SnSi3 in R3m by GGA-PBEsol -> energy of formation 0.1 eV per atom
romarchite (tin(II) oxide) by PBE+D3(BJ) -> volume 17 Å³ per atom [experiment: volume 18.13 Å³/atom (296 K, diffraction)]
FeZn13 in C2/m by WC -> density of states within about 0.4 eV of the Fermi level 0.297 states/eV per atom
Ca2ZrTiO4S2 in I4mm by LDA -> shear modulus (Hill average) 44.66 GPa, Young's modulus (Hill average) 118.0 GPa, elastic constant C11 228.8 GPa, elastic constant C12 58.02 GPa, elastic constant C13 82.43 GPa